Computed values

| Crystal | Space group | Functional | HSE06 birefringence | HSE06 refractive index | experiment |
|---|---|---|---|---|---|
| NaSbBr₂F₂ | No. 35 | HSE06, on the structure from r2SCAN, of the electrons alone, at long wavelengths | 0.612 | 1.788 | - |
| K₂Zn(CO₃)₂ | No. 166 | HSE06, on the structure from r2SCAN, of the electrons alone, at long wavelengths | 0.178 | 1.616 | - |
| ScBeAsSe | No. 156 | HSE06, on the structure from r2SCAN, of the electrons alone, at long wavelengths | 0.121 | 3.173 | - |
| ZnC4O4 | C2/m | HSE06, on the structure from r2SCAN, of the electrons alone, at long wavelengths | 0.484 | 1.866 | - |
| dolomite-type MgCd(CO3)2 | R-3 | HSE06, on the structure from r2SCAN, of the electrons alone, at long wavelengths | 0.195 | 1.686 | - |
| InSb-I | - | HSE06, on the structure from r2SCAN+rVV10, of the electrons alone, at long wavelengths | 0.000 | 3.750 | refractive index 4 |
| LiBi(CO₃)₂ | No. 26 | HSE06, on the structure from r2SCAN, of the electrons alone, at long wavelengths | 0.215 | 1.773 | - |
| KAgF4 | C2/m | HSE06, on the structure from r2SCAN, of the electrons alone, at long wavelengths | 0.231 | 1.508 | - |
| K2BrCl5 | R-3m | HSE06, on the structure from r2SCAN+rVV10, of the electrons alone, at long wavelengths | 0.692 | 1.817 | - |
| Cs₂PbF₄ | No. 139 | HSE06, on the structure from r2SCAN, of the electrons alone, at long wavelengths | 0.018 | 1.567 | - |
| KTa(BO₃)₂ | No. 148 | HSE06, on the structure from r2SCAN, of the electrons alone, at long wavelengths | 0.237 | 1.739 | - |
| Li₉Br₇Cl₂ | No. 225 | HSE06, on the structure from r2SCAN+rVV10, of the electrons alone, at long wavelengths | 0.000 | 1.784 | - |
| Na₂BrO(ClO₂) | No. 6 | HSE06, on the structure from r2SCAN, of the electrons alone, at long wavelengths | 0.277 | 1.578 | - |
| CsClO₂ | No. 63 | HSE06, on the structure from r2SCAN, of the electrons alone, at long wavelengths | 0.165 | 1.559 | - |
| MgTa₂(BO₃)₄ | No. 2 | HSE06, on the structure from r2SCAN, of the electrons alone, at long wavelengths | 0.211 | 1.824 | - |
| KPt5(CN)11 | C2 | HSE06, on the structure from r2SCAN, of the electrons alone, at long wavelengths | 0.491 | 1.776 | - |